First-principles data

Cs2TaI2Cl4 (space group I4/mmm) was studied in r2SCAN+rVV10, where its V/N equals 34.3 Å³ per atom. Within r2SCAN+U+rVV10, BaBr4Mn (space group I4_1/amd) is found to have a V/N of 38.2 Å³ per atom. Within r2SCAN, La6MgSn (space group P4/mmm) is found to have a V/N of 33.0 Å³ per atom. Within r2SCAN+U+rVV10, Cl6HTlV (space group P1) is found to have a V/N of 25.4 Å³ per atom. Within r2SCAN, NbPd2 (space group Immm) is found to have a V/N of 15.6 Å³ per atom. AcAmZr2O7 (space group Imma) was studied in r2SCAN, where its V/N equals 14.5 Å³ per atom. B2BaCuO5 (space group C2) was studied in r2SCAN, where its V/N equals 13.2 Å³ per atom. As measured, it has a volume of 13.04 Å³/atom (diffraction). Within r2SCAN, AlBaH6Rb (space group F-43m) is found to have a V/N of 14.4 Å³ per atom. Within r2SCAN+U, LiNa2NpO4 (space group P2/m) is found to have a V/N of 12.5 Å³ per atom. Within r2SCAN+rVV10, EuBi2 (space group I41/amd) is found to have a V/N of 31.2 Å³ per atom. Within r2SCAN, MgInAlS4 (space group Imma) is found to have a V/N of 20.4 Å³ per atom. Within r2SCAN+U, Be2CoF6 (space group C2/c) is found to have a V/N of 11.2 Å³ per atom. Within r2SCAN, Ba5Ga2Bi (space group I4/mcm) is found to have a V/N of 41.5 Å³ per atom. Within r2SCAN+U, F9K3MgV2 (space group P-3m1) is found to have a V/N of 13.6 Å³ per atom. Rb2Sc2TiS6 (space group C2/m) was studied in r2SCAN+rVV10, where its V/N equals 24.7 Å³ per atom. ordered Ti3In0.75Ga0.25 (space group P4/mmm) was studied in r2SCAN, where its V/N equals 18.2 Å³ per atom. Al7PtSr2 (space group P-4m2) was studied in r2SCAN, where its V/N equals 21.2 Å³ per atom. BiCu2O4 (space group I4_1/a) was studied in r2SCAN, where its V/N equals 11.6 Å³ per atom. Cl6CsInPb (space group P312) was studied in r2SCAN+rVV10, where its V/N equals 35.9 Å³ per atom. Within r2SCAN, Ca3Y (space group P4/nmm) is found to have a V/N of 40.4 Å³ per atom. InLa12Sn3 (space group P4/mmm) was studied in r2SCAN, where its V/N equals 32.4 Å³ per atom. Within r2SCAN, ZrNbFe4 (space group F-43m) is found to have a V/N of 14.3 Å³ per atom. Within r2SCAN, CuF7Rb3 (space group P4/mbm) is found to have a V/N of 16.8 Å³ per atom. LaSe2Th (space group R-3m) was studied in r2SCAN+rVV10, where its V/N equals 26.9 Å³ per atom. LaYCo17 (space group R3m) was studied in r2SCAN, where its V/N equals 12.8 Å³ per atom. C14H32Br6P2Se (space group P-1) was studied in r2SCAN+rVV10, where its V/N equals 11.1 Å³ per atom. Within r2SCAN+rVV10, FrI4K3 (space group P2/c) is found to have a V/N of 47.3 Å³ per atom. Within r2SCAN, GePdSc (space group P-62m) is found to have a V/N of 17.1 Å³ per atom. MgMoO6Sr2 (space group C2/m) was studied in r2SCAN, where its V/N equals 12.3 Å³ per atom. In experiments on MgMoO6Sr2 (P-1), the volume is 12.29 Å³/atom (diffraction). Within r2SCAN, Cs3KAu3 (space group C2/m) is found to have a V/N of 46.5 Å³ per atom. Co6CuTi5 (space group Immm) was studied in r2SCAN, where its V/N equals 12.8 Å³ per atom. I7Mn3Se (space group P3m1) was studied in r2SCAN+U+rVV10, where its V/N equals 32.1 Å³ per atom.